First-principles data

ZrNi5B2 (space group Immm), (100) surface, 8.4 Å film | LDA | density of states within about 0.2 eV of the Fermi level 0.535 states/eV per atom
Ga5 Rh2 (space group C2/c) | r2SCAN (remark: doubtful: it includes the strain energy of another functional's geometry) | formation energy -0.5 eV/atom
ordered Sc0.5In0.5N(010) slab (space group Pmc21), t_film = 6.1 Å | PET-OMAD-S (machine-learned potential) | surface energy 1.3 J/m2
Ag1 Cl6 Li2 Tl1 (space group R3), Ti_Tl, substitution level 1/4 | OFR2 (remark: doubtful: it includes the strain energy of another functional's geometry) | substitution energy -3.8 eV
Au2 Mg3 Zr1(110) slab (space group Pmc21), t_film = 12.1 Å | HSE06 | work function 4.0 eV
Pd4 Pt1 Ru1 Sc8 Zn2 (space group C2/m) | r2SCAN | density of states within about 0.4 eV of the Fermi level 0.583 states/eV per atom | energy of mixing from Sc4RuPd2Zn and Sc4PtPd2Zn in the R-3m structure -3.572 meV/atom
Co1 Mn1 Rh1 Si1(110) slab (space group F-43m), t_film = 8.1 Å | PBEsol | surface energy 2.1 J/m2
Co7 Fe2 Hf1 Zr2 (space group C2) | PBEsol | formation energy -0.3 eV/atom
Se3 Sr1 Zr1(010) slab (space group Pnma), t_film = 7.9 Å | r2SCAN+D3(BJ) | calculated smallest direct gap 1.700 eV
Al7 As1 P6 (space group Imm2), Si_Al (site 1 of 4), substitution level 1/14 | MS-B86bl (remark: doubtful) | net spin moment of the cell 0.301 μB | largest spin moment on one atom 0.010 μB
Ag2 K2 S4 Zr1 (space group C2), neutral Va_Zr, periodic cell with 36 atoms | revPBE0 | calculated widest gap near the Fermi level 2.116 eV | largest spin moment on one atom 0.413 μB
Ag1 Cu3 O12 V4 (space group Im-3) | PBEsol | density of states within about 0.4 eV of the Fermi level 0.389 states/eV per atom
Cs2 Hg2 Sn1 Te4 (space group C2/m) | SevenNet-0 (machine-learned potential) | volume 40 Å³/atom
half-Heusler HfRhAs(110) slab, t_film = 12.7 Å | LDA (remark: doubtful: it includes the strain energy of another functional's geometry) | surface energy 2.0 J/m2
Al (space group P31m), Pb substituting for Al (site 1 of 4), 1 in 54 | PBEsol | substitution energy 1.4 eV
Re4 Si2 Y1 (space group P42/mnm), Ga_Si, substitution level 1/8 | r2SCAN | lattice constant a 7.347 Å | lattice constant c 4.159 Å | mean distance from the doped site to its 6 nearest neighbours 2.563 Å | change in volume per atom 0.482 %
C5 Ta4 Ti1(010) slab (space group Immm), t_film = 8.8 Å | GAM (remark: doubtful: it includes the strain energy of another functional's geometry) | surface energy 1.2 J/m2
Cd1 Cu1 Ga1 S3(010) slab (space group Cm), t_film = 3.8 Å | LDA | electron affinity 3.8 eV
Cu2ZnO4 (space group I41/amd), Cd substituting for Zn, 1 in 4 | HSE06 (remark: not the ground state) | substitution energy 1.3 eV
Au2 Ti5 V1 (space group P-4m2), neutral Va_Au, 32-atom cell, μ_i = μ_i(pure element) | r2SCAN | formation energy 4.0 eV
Co1 Fe4 Mn2 (space group R3m) | r2SCAN+rVV10 | magnetic moment 2.9 μB/atom
K1 Sb1 Zn1(11-20) slab (space group P63/mmc), t_film = 9.0 Å | HSE06 | calculated smallest direct gap 1.774 eV
Cl2 Cs1(010) slab (space group C2/m), t_film = 7.1 Å | PBEsol | ionization potential 5.1 eV
HfZrBiSb (space group P-3m1), Sn substituting for Sb (next to 6 Zr), 1 in 8 | PBEsol | substitution energy 0.5 eV
Cu5 Pt4 (space group I4/mmm) | HSE06 | calculated band gap 0.0 eV
Al1 Fe1 Ru1 Ta1(110) slab (space group F-43m), t_film = 8.5 Å | r2SCAN+rVV10 | largest spin moment on one atom 2.454 μB
B4 Mg11 N12 Sc1 (space group Cmmm), middle impurity pair | PET-OMAD-S (machine-learned potential) | interaction energy of the pair (negative for attraction) 0.536 eV
In5 Sr1(10-10) slab (space group P6/mmm), t_film = 13.4 Å | r2SCAN+rVV10 | calculated band gap 0.0 eV
In3 Sn1 (space group P4/mmm), neutral B_i, In-rich limit, 32-atom supercell | LDA (remark: doubtful) | formation energy 2.2 eV
cubic PdSe2 | r2SCAN | volume 20 Å³/atom [observed: PdSe2 (Pbca): volume = 21.20 Å³/atom (diffraction)]
InGa3P2As2 (space group Amm2), Se substituting for As, 1 in 8 | mBEEF | calculated widest gap near the Fermi level 0.837 eV | calculated gap between filled and empty levels 0.000 eV
Sr3Ga4 (space group Immm) | PBEsol (remark: without LO-TO splitting) | highest zone-center phonon 205 cm-1